At the r2SCAN with HSE06 band edges level, a F-on-O antisite in Na5Pr4Si4O16F (I-4, #82) (site 8g at 0.2 0.77 0.05) shows a ZPL position for hole capture by a center of charge -1 of 4.85 eV, a reorganisation energy λ for hole capture by a centre of charge -1 of 1.47 eV, an average vibrational quantum for hole capture by a center of charge -1 of 73 meV, a lower bound on the Huang–Rhys factor S for hole capture in charge state -1 of 20.1, a classical barrier height Eb for nonradiative h⁺ capture at q = -1 of 1.95 eV and an emission peak energy for radiative hole capture in charge state -1 of 3.38 eV.

According to r²SCAN, beta-ZnP2 (P21/c) has a mean atomic volume of 19.6 Å3/atom. Experimentally, ZnP2 (P43212) has a volume of 19.82 Å³/atom (diffraction).

According to r2SCAN with HSE06 band edges, an Al substitutional on Si in SrSiN2 (P2_1/c, #14) (in the growth that favours it most) (remark: further charges may be stable) has an E_form at the VBM (q = +1) of 2.43 eV, an E_form at the VBM (q = 0) of 1.51 eV and an E_form at the VBM (q = -1) of 2.10 eV.

At the r2SCAN+rVV10 level, a (10-17) slab of CaLaPS (R3m, #160) (terminated by a half-occupied layer of Ca over S and, on the other side, terminated by a half-occupied layer of Ca over P) shows an avg. surface energy γs of 0.97 J m-2, an energy of occupied surface states above the valence band maximum of 0.21 eV and a mean tensile surface stress τ (in-plane average) of 0.3 N/m.